Simulation summary

Task: estimate the GFN1-xTB (tight binding) result for SnSiGe₂ (P-4m2).
Answer: volume per atom 25 Å³ per atom

Task: estimate the r2SCAN result for Bi₂SrO₆ (P-31m).
Answer: volume per atom 16 Å³ per atom
Experimentally, Bi2SrO6 (P-31m) has a volume of 15.77 Å³/atom (diffraction).

Task: estimate the PBEsol result for SrBaLi₂Sb₂ (P-3m1).
Answer: volume per atom 29 Å³ per atom

Task: estimate the HSE06 result for Ag₂BeSiTe₄ (I-42m).
Answer: volume per atom 28 Å³ per atom